compound	symmetry	case	theory	remark	result	experimental value
Hf2N2Se	P63/mmc	+0.75% biaxial strain in the (0001) plane	HSE06 hybrid DFT	-	lowest zone-center optical phonon frequency (negative if imaginary) 51.47 1/cm	-
Al2MgSe4	I-42m, no. 121	(001) biaxial strain, ε = +3%	r2SCAN meta-GGA	-	strain perpendicular to the (001) plane -2.923 %	-
HfLaNaO4	P4/nmm, no. 129	-	MACE-MPA-0 (machine-learned potential)	without LO-TO splitting	highest-frequency Γ mode without LO–TO splitting 762 1/cm	-
Sr2SCl2	P-3m1, no. 164	-	optB88-vdW	doubtful: it relaxed to a cell whose proportions differ from the given one's by over 8%	theoretical bandgap energy 4.00 eV	-
In2Co3B2	Cmmm, no. 65	-	GGA-PBEsol	-	density of states within about 0.2 eV of the Fermi energy 0.640 states/eV per atom; spin polarisation near the Fermi level -3.36 %; Hill shear modulus 62.76 GPa; Hill-averaged Young's modulus 168.0 GPa; maximum site-projected spin moment 0.118 Bohr magnetons; Poisson's ratio ν_H in the Hill approximation 0.339	-
NbHfCo4Si4	Cmmm, no. 65	+0.8% uniaxial strain parallel to [100]	MACE-MPA-0 (machine-learned potential)	-	average volume per atom 13.1 Å3/atom	-
ScCuS2	I-42d, no. 122	strained +1.12% in shear between [001] and [110]	DD-PBE0	-	theoretical lowest direct band-gap energy E_dir 2.288 eV	unstrained ScCuS2 (P3m1): smallest direct gap = 2.3 eV (optical absorption)
Mg2LaNbO6	R3	-	r2SCAN50	-	theoretical bandgap energy 8.56 eV	-
BiLaLi2Te4	P2/m, no. 10	-	r2SCAN+D3(BJ)+SOC	-	formation energy from the elements -1.07 eV/atom	-
InAuHf	P4/nmm, no. 129	-	DFT-LDA	doubtful: it includes the strain energy of another functional's geometry	total-energy difference E − E_F-43m 84.71 meV per atom	-
BeSe	P4/nmm, no. 129	-	HSE06+BSE	-	real part of the complex refractive index at 589 nm with excitonic effects 2.518	-
Fe5Hf	F-43m, no. 216	-	r2SCAN+SOC	-	net magnetization 1.96 μ_B/atom	-
Hf4SiC2P	P-6m2, no. 187	-	SCAN	doubtful: it includes the strain energy of another functional's geometry	formation energy from the elements -1.03 eV/atom	-
NiTe	R3m	-	r2SCAN+SOC	-	average volume per atom 19.2 Å3/atom	NiTe (P63/mmc): volume = 18.15 Å³/atom (diffraction)
SnSi3	Cmcm, no. 63	-	GGA-PBEsol	-	density of states within about 0.2 eV of the Fermi energy 0.184 states/eV per atom	-
Cd2Mg4TeSe5	P1, no. 1	+1% uniaxial strain parallel to [001]	r2SCAN meta-GGA	-	E(ε) − E(0) 0.406 meV per atom; σ (uniaxial, tension positive) 0.465 GPa	-
antifluorite Na2Se	-	-	TPSS	-	theoretical bandgap energy 2.25 eV	-
AlGaMgSeS2Te	P1, no. 1	(001) biaxial strain, ε = +0.8%	PET-OMat-S+D3(BJ) (machine-learned potential)	-	average volume per atom 24.8 Å3/atom	-
zincblende SiGe	-	strained +2.4% in shear between [001] and [110]	PET-MAD-S 1.6 (machine-learned potential)	-	E(ε) − E(0) 2.206 meV per atom; shear stress τ 1.385 GPa	-
WScMg2S3O3	P1, no. 1	-	r2SCAN meta-GGA	-	lowest zone-center optical phonon frequency (negative if imaginary) 108.8 1/cm	-
In2V3TiC2	P3m1, no. 156	-	PET-MAD-S 1.6 (machine-learned potential)	-	C44 93.92 GPa; Poisson's ratio ν_H in the Hill approximation 0.227; polycrystalline longitudinal elastic wave velocity v_l 6.032 km/s; polycrystalline transverse sound velocity 3.584 km/s; Debye characteristic temperature from elastic data 493.6 K	-
Zn2Au8ScHf	P-1, no. 2	-	r2SCAN meta-GGA	-	average distance from Sc to its 10 nearest neighbors 2.885 Å	-
chalcopyrite-type CuPN2	-	(110) biaxial strain, ε = -2.4%	DFT-LDA	-	average volume per atom 9.0 Å3/atom	-
Eu2Co4AsP3	Amm2	-	GGA-PBEsol	-	net magnetization 1.61 μ_B/atom	-
MgBa2S2I2	I4/mmm, no. 139	-	BLYP+D3(BJ)	-	m_e* 0.43 m_0	-
Ir2Si	P-62m, no. 189	-	PET-OMat-S (machine-learned potential)	-	average volume per atom 14.3 Å3/atom	-
hexagonal Al4SiC4	-	+1% uniaxial strain parallel to [1-100]	HSE06 hybrid DFT	-	⟨ε_⊥⟩ -0.199 %	-
TlCaSbBr5Cl	P1, no. 1	-	GGA-PBEsol	-	average high-frequency dielectric constant 4.226; static refractive index n(0) averaged over directions 2.056	-
TaRuCo	P63/mmc	+3% uniaxial strain along [0001], other dimensions held	HSE06 hybrid DFT	-	density of states within about 0.2 eV of the Fermi energy 0.369 states/eV per atom; E(ε) − E(0) 17.72 meV per atom; σ (uniaxial, tension positive) 13.33 GPa	-
InLiMg2S4	I-42m, no. 121	-	GGA-PBEsol	-	average volume per atom 22.5 Å3/atom	-
GaAl6As7	I-4m2	-	r2SCAN+rVV10	-	formation energy from the elements -0.58 eV/atom	-
RhCaO6Br	P312, no. 149	-	GGA-PBEsol	-	reciprocal of the direction-averaged inverse hole effective mass 1.265 m_0; Hill shear modulus 55.21 GPa; Hill-averaged Young's modulus 141.1 GPa; C11 243.4 GPa; C12 103.6 GPa	-